First-principles data

MACE-MPA-0 (machine-learned potential) run on LiAuH2 (space group R-3m), uniaxially strained by -3% along [11-20] (remark: without LO-TO splitting) finished: ω_max(Γ) = 1967 cm-1
PBEsol run on K2PI5 (space group I4mm) (remark: without LO-TO splitting) finished: ω_max(Γ) = 334 cm-1
PET-OMAD-S (machine-learned potential) run on ScGaN2 (space group P2/m) (remark: without LO-TO splitting) finished: ω_max(Γ) = 690 cm-1
r2SCAN run on In3GaAs3Sb (space group Pm), uniaxially strained by -1.5% along [001] (remark: doubtful: differences from other cells or methods may come from unequal k-meshes, smearings or other settings; without LO-TO splitting) finished: ω_max(Γ) = 225 cm-1
LDA run on NaLiO2 (space group P6_3/mmc) (remark: without LO-TO splitting) finished: ω_max(Γ) = 908 cm-1
PBEsol run on Ra3Sr3Se2O4 (space group P-1) (remark: without LO-TO splitting) finished: ω_max(Γ) = 412 cm-1
HSE06 run on SrLaInSn (space group F-43m) (remark: without LO-TO splitting) finished: ω_max(Γ) = 124 cm-1
PBEsol run on La2AgZn3 (space group Cm) (remark: without LO-TO splitting) finished: ω_max(Γ) = 173 cm-1
HSE06 run on Cs4H2ClBr (space group P2/m), under 6 GPa (remark: without LO-TO splitting) finished: ω_max(Γ) = 826 cm-1
SevenNet-0 (machine-learned potential) run on SrInGeH (space group P3m1) (remark: without LO-TO splitting) finished: ω_max(Γ) = 736 cm-1
PET-MAD-S 1.6 (machine-learned potential) run on SnGe6Si (space group P3m1), under 1.5 GPa (remark: without LO-TO splitting) finished: ω_max(Γ) = 376 cm-1
PBEsol run on InGa2N2As (space group Imm2) (remark: without LO-TO splitting) finished: ω_max(Γ) = 644 cm-1
r2SCAN run on ZnTl2SnP4 (space group I-42m) (remark: without LO-TO splitting) finished: ω_max(Γ) = 330 cm-1
r2SCAN run on InAlN2 (space group R-3m), +1.2% biaxial strain in the (0001) plane (remark: without LO-TO splitting) finished: ω_max(Γ) = 620 cm-1
LDA run on L12 TiPd3 (remark: without LO-TO splitting) finished: ω_max(Γ) = 227 cm-1
PBEsol run on ScCo3Al2 (space group P4/mmm) (remark: without LO-TO splitting) finished: ω_max(Γ) = 392 cm-1
PBEsol run on Zr2PdN (space group R-3m) (remark: without LO-TO splitting) finished: ω_max(Γ) = 522 cm-1
PBEsol run on Y2HfN3 (space group P-3m1) (remark: without LO-TO splitting) finished: ω_max(Γ) = 523 cm-1
r2SCAN+rVV10 run on Pt2SSe2Te (space group P3m1) (remark: without LO-TO splitting) finished: ω_max(Γ) = 308 cm-1
PBEsol run on Zn5STe4 (space group Imm2) (remark: without LO-TO splitting) finished: ω_max(Γ) = 297 cm-1
PBEsol run on AgAlSiSe4 (space group I-4) (remark: without LO-TO splitting) finished: ω_max(Γ) = 414 cm-1
SevenNet-0 (machine-learned potential) run on NdIrSi3 (space group I4mm) (remark: without LO-TO splitting) finished: ω_max(Γ) = 364 cm-1
PBEsol run on ScAl4N5 (space group I4/m) (remark: without LO-TO splitting) finished: ω_max(Γ) = 723 cm-1
PET-OMat-S (machine-learned potential) run on MnNbPt2 (space group P4/mmm) (remark: without LO-TO splitting) finished: ω_max(Γ) = 197 cm-1
PBEsol run on LaZnAl (space group Imm2), +2% biaxial strain in (001), no Poisson relaxation (remark: without LO-TO splitting) finished: ω_max(Γ) = 256 cm-1
r2SCAN run on LuInGa2N4 (space group P3m1) (remark: without LO-TO splitting) finished: ω_max(Γ) = 684 cm-1
PBEsol run on YNi4Ga (space group Cmmm) (remark: without LO-TO splitting) finished: ω_max(Γ) = 321 cm-1
r2SCAN run on zinc blende BAs, uniaxially strained by +0.8% along [110] (remark: without LO-TO splitting) finished: ω_max(Γ) = 699 cm-1; vs expt.: unstrained BAs (zinc blende, F-43m): highest zone-centre phonon 698 cm⁻¹ (single crystal, 294 K, Raman spectroscopy)
SevenNet-0 (machine-learned potential) run on YRhAgZn (space group F-43m) (remark: without LO-TO splitting) finished: ω_max(Γ) = 154 cm-1
HSE06 run on BaCa4Cd (space group P4/mmm), -3% biaxial strain parallel to (001) (remark: without LO-TO splitting) finished: ω_max(Γ) = 146 cm-1
HSE06 run on H4SnNI3 (space group R3) (remark: without LO-TO splitting) finished: ω_max(Γ) = 3439 cm-1
PET-OMat-S (machine-learned potential) run on wurtzite ZnO (space group P63mc) (remark: without LO-TO splitting) finished: ω_max(Γ) = 512 cm-1; vs expt.: highest zone-centre phonon 551.7 cm⁻¹ (single crystal, 10 K, inelastic neutron scattering)